Simulation summary

Ga3BP4 (#115), Sn substituting for Ga (site 2 of 2), sublattice concentration 1/12
functional: optB88-vdW
remark: doubtful
net spin moment of the cell: 0.023 μB
largest spin moment on one atom: 0.008 μB

KF (Pm-3m), Cl substituting for F, 1 in 16
functional: PBEsol
substitution energy: 2.0 eV

Ti3IrPdIn3 (P-6), Mn substituting for Ti, 1 in 9
functional: HSE12
remark: doubtful: the cells may be in different spin or electronic states, so their differences needn't come from the stated change
density of states within about 0.4 eV of the Fermi level: 0.338 states/eV per atom
spin polarisation near the Fermi level: -0.43 %
net spin moment of the cell: 4.503 μB

Co2VTa3 (#42)
functional: r²SCAN
volume: 15 Å³ per atom

Ir2I5Br (Cm)
functional: rVV10
bulk modulus: 25 GPa

Al2Ga3N2P3 (#8), As substituting for N (next to 2 Al and 2 Ga), sublattice concentration 1/6
functional: MN15
calculated widest gap near the Fermi level: 2.630 eV
calculated gap between filled and empty levels: 2.630 eV

Zn3MgGe2Si2O12 (#1)
functional: MACE-MPA-0+D3(BJ) (machine-learned potential)
formation energy: -2.2 eV per atom

Tl4SrBaS4 (#10)
functional: DD-r2SCANH
calculated band gap: 2.5 eV

Hf6ZnGa2 (P-62m), neutral Ga-on-Hf antisite (4-fold site), 27-atom cell, from the pure elements
functional: mBEEF
remark: doubtful: it includes the strain energy of another functional's geometry
formation energy: -0.5 eV

Au4Pd3Y(100) surface (#139), t_film = 4.1 Å
functional: HSE12
remark: doubtful
density of states within about 0.2 eV of the Fermi level: 0.296 states/eV per atom

InPd7Sb2(100) surface (#139), t_film = 4.0 Å
functional: PBEsol
surface energy: 1.3 J/m²

InCo2FeN (#10), Cr substituting for Co, sublattice concentration 1/12
functional: r²SCAN
density of states within about 0.4 eV of the Fermi level: 0.489 states/eV per atom
spin polarisation near the Fermi level: -49.66 %
net spin moment of the cell: 28.21 μB
largest spin moment on one atom: 2.558 μB

Zn3PdY3Ge2 (#189)
functional: HSE06
remark: doubtful: it includes the strain energy of another functional's geometry
formation energy: -0.9 eV per atom

Sn3TaSe8 (#164), neutral Sn vacancy (site 2 of 2), vs. pure elements, 36 atoms/cell
functional: rev-vdW-DF2
formation energy: 4.1 eV

FeAl (iron monoaluminide) (#74)
functional: SCAN+rVV10
density of states within about 0.2 eV of the Fermi level: 0.601 states/eV per atom
mean Fermi velocity: 3.734 10⁵ m/s
spin polarisation near the Fermi level: -55.24 %
largest spin moment on one atom: 2.351 μB
lab value: FeAl (Pm-3m): ordered moment 0 μB (for Fe)

Al2CuCr (#123), neutral antisite Al on the Cr sublattice, vs. pure elements, 32 atoms/cell
functional: r2SCAN+rVV10
formation energy: 1.0 eV

Ga2Ba3Si4(110) surface (#12), t_film = 7.9 Å
functional: PBEsol
surface energy: 0.8 J/m²

Al4Cu2Co(001) surface (#12), t_film = 8.0 Å
functional: BEEF-vdW
remark: doubtful: it includes the strain energy of another functional's geometry
surface energy: 1.1 J/m²

Al3Ag3Co (#160)
functional: PBEsol
remark: doubtful
spin polarisation near the Fermi level: -32.34 %

Hf4Mg4SbAs3 (#38)
functional: r²SCAN
density of states within about 0.4 eV of the Fermi level: 0.395 states/eV per atom
shear modulus (Hill average): 46.19 GPa
Young's modulus (Hill average): 116.9 GPa
energy of mixing from MgHfSb and MgHfAs in the I4/mmm structure: 15.46 meV/atom
Poisson's ratio (Hill average): 0.265
longitudinal speed of sound in a polycrystal: 4.335 km/s

hexagonal close-packed ruthenium, substitutional Lu atom, sublattice concentration 1/36
functional: PBEsol
lattice constant a: 2.703 Å
lattice constant c: 4.278 Å
mean distance from the doped site to its 12 nearest neighbours: 2.747 Å
change in volume per atom: 1.626 %

Cu5Au4 (#139), Zn substituting for Cu (next to 6 Au and 6 Cu), sublattice concentration 1/15
functional: MACE-MPA-0 (machine-learned potential)
substitution energy: -0.4 eV

TiZr3Sb2As2 (#156), Y substituting for Zr (site 2 of 3), sublattice concentration 1/12
functional: r²SCAN
substitution energy: -0.5 eV

Zn2AuLaSi(010) surface (#44), t_film = 12.7 Å
functional: r²SCAN
surface energy: 1.2 J/m²

TiCuB (Cmcm)
functional: HSE06
remark: doubtful: it includes the strain energy of another functional's geometry
formation energy: -0.6 eV per atom

Al2SrBa(110) surface (#63), t_film = 8.8 Å
functional: r²SCAN
density of states within about 0.2 eV of the Fermi level: 1.078 states/eV per atom

SnGeO2 (#129), Al substituting for Sn, sublattice concentration 1/8
functional: LDA
remark: doubtful: the moment doesn't fit the electron count, so bands are partly filled on this k-mesh
net spin moment of the cell: 0.804 μB
largest spin moment on one atom: 0.078 μB

L12 Ni3Co
functional: PBEsol
density of states within about 0.4 eV of the Fermi level: 1.344 states/eV per atom
spin polarisation near the Fermi level: -75.28 %
largest spin moment on one atom: 1.745 μB
lab value: Ni3Co (Fm-3m): ordered moment 1.9 μB (for Co, neutron diffraction)

beta-B3Si, O substituting for B (site 2 of 4), sublattice concentration 1/48
functional: r²SCAN
substitution energy: 1.4 eV

ZrSnS2Se2 (C2/m), Cl substituting for Se (next to 1 Sn and 2 Zr), 1 in 8
functional: LDA
remark: doubtful: it includes the strain energy of another functional's geometry
substitution energy: -1.8 eV

Pd3S4 (Fd-3m), neutral S-on-Pd antisite (6-fold site), 56-atom cell, S-rich
functional: r²SCAN
formation energy: 1.8 eV

Al3Pt2 (#164), Sc substituting for Pt, sublattice concentration 1/18
functional: rev-vdW-DF2
density of states within about 0.4 eV of the Fermi level: 0.234 states/eV per atom